First-principles data

[DFT (r2SCAN)] Zr₄Pd₅Sb₅ in I4̄: cell volume per atom = 22.6 Å^3/atom
[HSE06+D3] WSe₂ in P6̄m2: cell volume per atom = 20.8 Å^3/atom; vs experiment: WSe2 (P63/mmc): volume = 20.15 Å³/atom (diffraction)